DFT results

DFT-LDA run on SnRu4Nb3 (space group R-3m, #166) (remark: doubtful: the average over energy may be far from the value at the Fermi level itself, and can even change the other way) finished: DOS near E_F (about ±0.2 eV) = 1.215 states/eV per atom
TM run on Nb4Ta3Mo2 (space group P-3m1), at 4 GPa (remark: doubtful) finished: DOS near E_F (about ±0.2 eV) = 0.999 states/eV per atom
r²SCAN run on Al4Cu4NiCo (space group Cm, #8), 3 GPa finished: maximum distance from Al to its first-shell neighbors = 3.002 Å, volumetric change = -2.060 %
GGA-PBEsol run on RbMnC3N3 (space group Fm-3m) finished: density = 2.956 g/cc, average nearest-neighbor distance = 1.571 Å, lattice parameter along the a axis = 9.938 Å, mean Rb-site bond distance (CN = 24) = 3.563 Å
HSE run on Cu7Rh (space group Fm-3m, #225), (001) plane strained biaxially by +2%, remaining dimensions unchanged finished: DOS near E_F (about ±0.2 eV) = 0.306 states/eV per atom, E(ε) − E(0) = 8.693 meV atom⁻¹, mean biaxial stress (tension positive) = 5.392 GPa
GGA-PBEsol run on Zn2Sr3P4 (space group C2/m, #12) finished: compression modulus = 59 GPa
r²SCAN run on LuB2C2 (space group P4/mbm, #127) finished: volume per atom = 9.7 Å³ per atom [experiment: volume = 9.76 Å³/atom (diffraction)]
HSE run on CoPd4Sn5 (space group P4/mmm) finished: calculated energy band gap = 0.00 eV